Simulation summary

Sr2Cd4AlInSi2 (space group C2), at 0.5 GPa
functional: r²SCAN
remark: without LO-TO splitting
highest phonon wavenumber at q = 0 (without LO–TO splitting): 315 cm-1

PbCd$_3$Se$_3$Te (space group Pmm2, #25)
functional: GGA-PBEsol
remark: without LO-TO splitting
highest phonon wavenumber at q = 0 (without LO–TO splitting): 178 cm-1

BaCrNiAs$_2$ (space group I$\bar{4}$m2, #119), +2.4% biaxial strain in the (100) plane
functional: r²SCAN
remark: doubtful; without LO-TO splitting
highest phonon wavenumber at q = 0 (without LO–TO splitting): 276 cm-1

CuPS$_3$ (space group P4$_2$/mnm, #136), at 4 GPa
functional: GGA-PBEsol
remark: without LO-TO splitting
highest phonon wavenumber at q = 0 (without LO–TO splitting): 575 cm-1

GaP (space group I4/m), at 1 GPa
functional: GFN1-xTB (tight binding)
remark: without LO-TO splitting
highest phonon wavenumber at q = 0 (without LO–TO splitting): 393 cm-1
measured: GaP (F-43m) at ambient pressure: highest zone-centre phonon 364.2 cm⁻¹ (far-infrared ellipsometry)

TaRuAgNi (space group Pmmm, #47)
functional: GGA-PBEsol
remark: without LO-TO splitting
highest phonon wavenumber at q = 0 (without LO–TO splitting): 245 cm-1

Mg$_6$Cu$_2$AuBi$_3$ (space group Immm, #71)
functional: GGA-PBEsol
remark: without LO-TO splitting
highest phonon wavenumber at q = 0 (without LO–TO splitting): 259 cm-1

Sr$_4$PbTe$_5$ (space group I4/m, #87)
functional: MACE-MPA-0 (machine-learned potential)
remark: without LO-TO splitting
highest phonon wavenumber at q = 0 (without LO–TO splitting): 117 cm-1

2H-tantalum(IV) selenide (space group P6$_3$/mmc, #194), +1.6% uniaxial strain along [1-100], other dimensions held
functional: rVV10
remark: without LO-TO splitting
highest phonon wavenumber at q = 0 (without LO–TO splitting): 245 cm-1

CsCl-type RhGa
functional: HSE
remark: without LO-TO splitting
highest phonon wavenumber at q = 0 (without LO–TO splitting): 189 cm-1

KSr$_2$Nb$_3$O$_{10}$ (space group P4/mmm, #123)
functional: SevenNet-l3i5 (machine-learned potential)
remark: without LO-TO splitting
highest phonon wavenumber at q = 0 (without LO–TO splitting): 922 cm-1

Rb$_2$K$_2$HgP$_2$ (space group R$\bar{3}$m, #166)
functional: GGA-PBEsol
remark: without LO-TO splitting
highest phonon wavenumber at q = 0 (without LO–TO splitting): 327 cm-1